Computed values

AlMo₄S₈ (F-43m) by BLYP → mean density of states in a window of roughly ±0.4 eV centred on EF 0.533 states/eV per atom, degree of spin polarisation around EF -4.80 %, highest spin moment of any atom 0.070 μB
FeInHg₄O₇ (P6₃/mmc) by PBE+U → net spin moment 0.39 μB/atom
PbMo₆Se₄S₄ (P-1), -0.5% biaxial strain in the (001) plane by DFT-PBE (remark: doubtful: the average over energy may be far from the value at the Fermi level itself, and can even change the other way) → mean density of states in a window of roughly ±0.4 eV centred on EF 0.468 states/eV per atom
Al₂Ba (Fd-3m) by DFT-PBEsol → computed energy gap 0.00 eV
tantalum phosphide (P-6m2), -2.25% biaxial strain in the (11-20) plane by DFT-PBEsol → mean density of states in a window of roughly ±0.2 eV centred on EF 0.158 states/eV per atom, mean Fermi speed 4.230 10⁵ m/s, strain energy 21.06 meV/atom, mean in-plane stress σ∥ (positive = tensile) -9.229 GPa
ordered Sc₀.₅In₀.₅N (R-3m), at 2 GPa by DFT-PBEsol (remark: without LO-TO splitting) → highest optical phonon frequency at Γ 589 cm⁻¹
monoclinic ZrO2 (P21/c) by hybrid DFT (HSE06) → computed minimum direct band gap 5.287 eV; vs expt.: smallest direct gap = 5.3 eV (monoclinic, electron energy loss spectroscopy)
L12 MnPt₃ by DFT (LDA) → mean density of states in a window of roughly ±0.2 eV centred on EF 0.889 states/eV per atom, degree of spin polarisation around EF 38.52 %, highest spin moment of any atom 3.559 μB; vs expt.: ordered moment = 3.6 μB (for Mn)
rutile niobium dioxide by BLYP → computed energy gap 0.00 eV; vs expt.: NbO2 (I41/a): band gap = 0.88 eV
Ge₄SSe₂Te (Pm), +4.5% uniaxial strain along [001], other dimensions held by rev-vdW-DF2 → strain energy 5.326 meV/atom, uniaxial stress (tension positive) 1.488 GPa
Hg₅Cd₂Se₇ (R3m) by DFT-PBEsol → average volume per atom 28.8 A^3/atom
ZnGeO₂ (P4mm), on the lattice of PtGeO2 by rev-vdW-DF2 (remark: doubtful) → hole effective mass (harmonic mean over directions) 0.680 m0
SnSe (Cmcm), -1.5% uniaxial strain along [100] by HSE06@PBE → computed energy gap 0.67 eV; vs expt.: unstrained SnSe (orthorhombic distorted rocksalt): band gap = 0.9 eV
RuCo2NiSi8 (Cmmm) by PET-OMat-S (machine-learned potential) → average volume per atom 13.6 A^3/atom
V2AlO4 (Fd-3m), +2.25% shear strain between [110] and [001] by DFT (LDA) → mean density of states in a window of roughly ±0.4 eV centred on EF 0.599 states/eV per atom, strain energy 1.158 meV/atom, shearing stress 1.728 GPa
GaInSc₂O₆ (R3), -3% uniaxial strain along [0001], other dimensions held by revPBE → CBM effective mass 0.41 m0